Calculated properties

Compound, Space group, System, Theory, Remark, Volume [Å³ per atom], lab value
Ca4Ni4Si3Ge, R3, +1.5% biaxial strain in the (0001) plane, DFT (PBEsol), -, 19, -
NiAs-type MgS, -, -, DFT (PBEsol), -, 17, MgS (Fm-3m): volume = 17.61 Å³/atom (diffraction)
Nb₂WAl, P4/mmm, -, r2SCAN meta-GGA, -, 17, -
In₃Al₃P₂As₄, P3m1, ε_biax = +0.75% in the (0001) plane, r2SCAN meta-GGA, -, 25, -
NiAu, Pm-3m, -, TPSS, -, 14, -
ZrIr3Ga2, P4/mmm, at 5 GPa, r²SCAN+SOC, -, 15, -
ZnGa₂SeTe₃, C2, -, r2SCAN meta-GGA, -, 29, -
Hf₅Ru, P4/mmm, -, r2SCAN meta-GGA, -, 20, -
Rh₃NiGa₂, P3̄m1, -, BEEF-vdW, -, 14, -
CuCo₅, Cmmm, -, MACE-MPA-0 (machine-learned potential), -, 11, -
Au₂HgSiSSe₃, Cm, -, DFT (PBEsol), -, 24, -
ordered TlBr₀.₈I₀.₂, C2/m, -, DFT (PBEsol), -, 36, -
CH₃BCl₅NSi, P2₁/m, -, DFT-LDA, -, 16, "volume = 18.13 Å³/atom (100 K, diffraction)"
Y₈CoAg₂, C2/m, +1.5% uniaxial deformation along [001], DFT (PBEsol), -, 26, -
BeHg₃S₄, P4̄3m, -, r2SCAN meta-GGA, -, 23, -
RbLiTeBr₄Cl₂, C2, -, MACE-MPA-0+D3(BJ) (machine-learned potential), -, 34, -
SnTe₃, P4/nmm, -, r2SCAN meta-GGA, -, 32, -
CaMgZn2Se4, Pm, -, MACE-MPA-0 (machine-learned potential), -, 27, -
CoNi₃Al₄, Pmmm, ε_biax = +1% in the (100) plane, MACE-MPA-0 (machine-learned potential), -, 12, -
ordered Ba₀.₅Sr₁.₅Cd₂Bi₂S, Amm2, pressurized to 1.5 GPa, r2SCAN meta-GGA, -, 31, -
HfSiC2, Pmm2, -, rev-vdW-DF2, -, 12, -
In2Al3P5, R3m, -, r2SCAN meta-GGA, -, 22, -
Ti3Co2Cu2Al, Pmm2, -, DFT (PBEsol), -, 13, -
Co₅Si₆, Immm, -, PET-OMat-S (machine-learned potential), -, 11, -
TaRuCo₂, P4/mmm, +1.2% uniaxial deformation along [100], BEEF-vdW, -, 13, -
Zr₂BAs, Cmcm, -, DFT (PBEsol), -, 16, -
TiNb₅C₃, R3, -, DFT (PBEsol), -, 14, -
Ti₄MoGeSi₂, Imm2, ε_biax = +2.4% in the (001) plane, HISS, -, 15, -
SrMnZnP, P4/nmm, -, HSE06 hybrid DFT, doubtful, 24, -
Y₂AgCd, P4/mmm, ε_biax = +3.6% in the (001) plane, mBEEF, -, 26, -
Hf2Zr2N3, R3m, -0.8% uniaxial strain along [0001], PET-MAD-S 1.6 (machine-learned potential), -, 14, -
CO₂, C2/c, pressurized to 3 GPa, DFT-LDA, -, 11, "CO2 (Pa-3) at ambient pressure: volume = 14.82 Å³/atom (150 K, diffraction)"